## IrAl2 [Immm]
PBEsol results
density ρ: 9.743 g/cm³
⟨dNN⟩: 2.611 Å
a: 2.911 Å
cell parameter along the b axis: 3.605 Å
cell length c: 7.997 Å
average nearest-neighbor distance at the 10-coordinate Ir site: 2.664 Å

## TaPd [P4/nmm], -1.6% uniaxial strain along [100]
MS-B86bl results
mean density of states in a window of roughly ±0.2 eV centred on EF: 0.520 states/eV per atom
mean Fermi velocity ⟨vF⟩: 4.676 10⁵ m/s
strain energy: 1.647 meV per atom
σ_uniaxial (tensile > 0): -1.861 GPa

## AlP [P4_2/mnm, tetragonal], -1.5% biaxial strain in the (100) plane
PBEsol results
static k value: 10
measured: unstrained AlP (zincblende, F-43m): static permittivity 9.8

## LaPtGe2Sn [I4mm, tetragonal]
LDA results
volume per atom: 21 A^3/atom

## AsTaO4 [Cm, monoclinic]
DD-PBE0 results
theoretical direct band gap: 4.752 eV

## CoW2B2 [Immm, orthorhombic]
r2SCAN+rVV10 results
mean density of states in a window of roughly ±0.2 eV centred on EF: 0.469 states/eV per atom

## RhAl3 [Pm-3n]
r2SCAN results
volume per atom: 14 A^3/atom

## PtIrPr [Imma, orthorhombic]
r2SCAN results
mean density of states in a window of roughly ±0.2 eV centred on EF: 0.924 states/eV per atom
spin polarisation in the vicinity of the Fermi level: 38.72 %
maximum local spin moment: 1.995 μB

## CGe8Si3 [P3m1, trigonal]
PET-OMAD-S (machine-learned potential) results
remark: without LO-TO splitting
top zone-centre optical mode: 610 cm-1

## ZnKRbO2 [I4mm, tetragonal]
PBEsol results
elastic constant C13: 23.76 GPa
elastic constant C33: 80.77 GPa
elastic constant C44: 9.04 GPa
ν_VRH: 0.313
longitudinal sound velocity vl (polycrystalline): 3.735 km/s
polycrystalline transverse sound velocity: 1.948 km/s

## NiPd2Ta [P4/mmm, tetragonal], -1.2% biaxial strain in the (001) plane
EAM (force field) results
remark: doubtful: it relaxed to a cell whose proportions differ from the given one's by over 8%
lowest optical phonon frequency at Γ (imaginary shown as negative): 94.60 cm-1

## CdAlSbS [R3m]
r2SCAN results
remark: doubtful
⟨ε∞⟩: 7.647
κl,avg (300 K): 9.518 W/mK
phonon thermal conductivity κph in the plane normal to c at 300 K: 10.21 W/mK
κL,c(300 K): 8.129 W/mK
lattice thermal conductivity (κxx + κyy + κzz)/3 at 300 K with one isotope per element: 9.718 W/mK
directionally averaged long-wavelength refractive index: 2.765

## MgPt2In [I4/mmm], -3% biaxial strain in the (001) plane
r2SCAN results
a: 4.057 Å
cell length c: 7.765 Å
density ρ: 13.75 g/cm³
⟨dNN⟩: 2.808 Å
minimum first-shell coordination distance d_min of Mg: 2.808 Å
largest Mg–ligand distance in the first coordination shell: 2.869 Å

## Au2AgPd9 [P-3m1, trigonal]
WC results
remark: doubtful: it includes the strain energy of another functional's geometry
Pd3Ag–Pd3Au mixing energy (Pm-3m endmembers as reference): -2.777 meV per atom

## MoV5N6 [P-62m, hexagonal]
BEEF-vdW results
mean density of states in a window of roughly ±0.4 eV centred on EF: 0.260 states/eV per atom

## Pb7SnSi4 [P1, triclinic]
r2SCAN results
mean density of states in a window of roughly ±0.4 eV centred on EF: 0.361 states/eV per atom

## TiSnO3 [P2_1/m, monoclinic]
r2SCAN+rVV10 results
a: 6.153 Å
cell parameter along the b axis: 3.657 Å
cell length c: 6.696 Å
density ρ: 5.075 g/cm³
⟨dNN⟩: 1.888 Å
angle β between the conventional lattice vectors a and c: 111.3 degrees

## In2GaP3 [R3]
HSE06 results
theoretical band gap: 1.5 eV

## In2B5Sb7 [R3m, rhombohedral]
MACE-MPA-0 (machine-learned potential) results
heat of formation: 0.3 eV/atom

## WSi3C4 [Amm2], -1.5% biaxial strain in the (001) plane
r2SCAN results
a: 3.023 Å
cell parameter along the b axis: 6.252 Å
cell length c: 9.249 Å
density ρ: 6.006 g/cm³
⟨dNN⟩: 1.890 Å
minimum first-shell coordination distance d_min of Si: 1.864 Å

## Zn2PN3 [Cmc21], +2% uniaxial strain along [100]
r2SCAN results
a: 9.515 Å
cell parameter along the b axis: 5.412 Å
cell length c: 4.913 Å
density ρ: 5.349 g/cm³
⟨dNN⟩: 1.761 Å
minimum first-shell coordination distance d_min of P: 1.618 Å
measured: Zn2PN3 (Cmc21): a = 9.418, b = 5.44, c = 4.948 Å (powder X-ray diffraction, on the paper's own axes)

## Ti2NbAu [P4/mmm]
PET-MAD-S 1.6 (machine-learned potential) results
lowest optical phonon frequency at Γ (imaginary shown as negative): 112.4 cm-1

## AlTiHf2C4 [Pmmm, orthorhombic]
r2SCAN results
heat of formation: -0.6 eV/atom

## MgNa2SbH [P4/mmm, tetragonal]
HSE06 results
mean density of states in a window of roughly ±0.2 eV centred on EF: 0.096 states/eV per atom